{"formula": "orthorhombic intermetallic AlCu", "sg": "Pmmn", "xc": "DFT (PBE)", "lattice parameter a [Å]": 2.876, "unit cell dimension b [Å]": 3.684, "unit-cell parameter c [Å]": 5.174, "D_calc [g/cm3]": 5.483, "average nearest-neighbor distance ⟨dNN⟩ [Å]": 2.534, "shortest Al–neighbor distance in the first coordination shell [Å]": 2.534, "observed": "AlCu (η, C2/m): density = 5.31 g/cm³"}
{"formula": "tetragonal lanthanum iron aluminum oxide (La2FeAlO6)", "sg": "P4/mmm", "case": "3 GPa", "xc": "DFT (PBE)", "relative change in volume ΔV/V0 [%]": -1.503}
{"formula": "alpha-wolfram", "xc": "DFT (PBEsol)", "bulk modulus [GPa]": 324, "observed": "bulk modulus = 311 GPa (bcc)"}
{"formula": "tetragonal barium hafnium tin oxide (Ba3HfSn2O9)", "sg": "P4/mmm", "xc": "DFT (PBEsol)", "average electron effective mass [m0]": 0.25}
{"formula": "hexagonal intermetallic Li2CdSn", "sg": "P-6m2", "xc": "WC", "DOS within ~0.2 eV of EF [states/eV per atom]": 0.472, "avg. Fermi velocity vF [10⁵ m/s]": 8.636}
{"formula": "GeTeO4", "sg": "Cmmm", "xc": "HSE06@PBE", "calculated direct band gap [eV]": 2.560}
{"formula": "GeSi2O6", "sg": "C222", "case": "+1.2% biaxial strain in the (100) plane", "xc": "r2SCAN meta-GGA", "maximum distance from O to its first-shell neighbors [Å]": 1.729, "strain perpendicular to the (100) plane [%]": -1.175}
{"formula": "monoclinic scandium gallium oxide (ScGaO3)", "sg": "Cm", "xc": "DFT (PBE)", "calculated direct band gap [eV]": 2.783}
{"formula": "trigonal zinc indium sulfide (Zn3In2S6)", "sg": "P3m1", "case": "+2.25% uniaxial strain parallel to [1-100]", "xc": "PET-OMat-S+D3(BJ) (machine-learned potential)", "energy relative to the unstrained structure [meV per atom]": 2.474, "σ (uniaxial, tension positive) [GPa]": 1.621}
{"formula": "tetragonal stannic oxide", "sg": "P4_2/nmc", "xc": "PBE+U", "average volume per atom [Å³/atom]": 12, "observed": "SnO2 (P42/mnm): volume = 11.92 Å³/atom (diffraction)"}
{"formula": "Li2MnF6", "sg": "P-3m1", "case": "-2% biaxial strain in the (0001) plane", "xc": "MACE-MPA-0 (machine-learned potential)", "energy relative to the unstrained structure [meV per atom]": 3.032, "mean in-plane stress σ∥ (positive = tensile) [GPa]": -2.280}
{"formula": "hexagonal chromium iron nickel phosphide (CrFeNi2P2)", "sg": "P-62m", "xc": "DFT (PBE)", "lattice parameter a [Å]": 5.824, "unit-cell parameter c [Å]": 6.917, "D_calc [g/cm3]": 7.041, "average nearest-neighbor distance ⟨dNN⟩ [Å]": 2.256}
{"formula": "orthorhombic strontium manganese gallium oxide (Sr2MnGaO5)", "sg": "Ima2", "xc": "r2SCAN meta-GGA", "net magnetization [μB per atom]": 0.4}
{"formula": "tetragonal intermetallic CdBi2", "sg": "I4_122", "xc": "DFT (PBEsol)", "calculated energy band gap [eV]": 0.0}
{"formula": "rhombohedral zinc scandium aluminum oxide (ZnScAlO4)", "sg": "R3m", "xc": "DFT (PBEsol)", "lowest zone-center optical phonon frequency (negative if imaginary) [cm^-1]": 94.16}
{"formula": "In2Ga2AlN5", "sg": "C2221", "case": "+0.5% uniaxial strain along [010]", "xc": "TASK", "calculated energy band gap [eV]": 1.5}